orthorhombic Ge2N2O [Imm2], +1.6% (001) biaxial strain | MACE-MPA-0+D3(BJ) (machine-learned potential) | cell volume per atom 13.9 Å³/atom [experiment: unstrained Ge2N2O (Cmc21): volume 13.68 Å³/atom (diffraction)]
HfPtS3Se [Cm] | HSE06+D3(BJ) | formation energy per atom -1.18 eV atom⁻¹
hexagonal BaSn3O4 [P-62c] | DD-r²SCANH+SOC | computed Eg^dir 3.160 eV
monoclinic ordered In0.25Al0.75P0.5Sb0.5 [C2], in the InGa3P2Sb2 lattice | DFT-r2SCAN | lowest optical phonon frequency at Γ (imaginary shown as negative) 74.49 cm-1
monoclinic Hg3Zn3Se3STe2 [Cm] | r²SCAN+D3(BJ) | cell volume per atom 26.9 Å³/atom
Sr2Ca2Cd2P2BiSb [Cm] | PET-OMAD-S (machine-learned potential) | formation energy per atom -0.87 eV atom⁻¹
Zr2Ta5NbO12 [P1] | SevenNet-0 (machine-learned potential) | cell volume per atom 14.3 Å³/atom
Ag2HgSnS4 [I-42m] | DFT-PBEsol | lowest optical phonon frequency at Γ (imaginary shown as negative) 27.06 cm-1
MoNiSn [P63/mmc] | N12-SX | density of states within about 0.2 eV of the Fermi energy 0.669 states/eV per atom
orthorhombic Ba3Sn2O7 [Cmmm], -1% (001) biaxial strain | DFT-r2SCAN | lowest optical phonon frequency at Γ (imaginary shown as negative) 22.05 cm-1 | mean electronic dielectric constant ε∞ 4.121 | zero-frequency electronic refractive index (directional average) 2.030
tetragonal CsRbTe [P4/nmm], -3% (001) biaxial strain | DFT-r2SCAN | computed band-gap energy 2.28 eV
trigonal Mg5HgS2Te4 [P3m1] | DFT-r2SCAN | CBM effective mass 0.18 m₀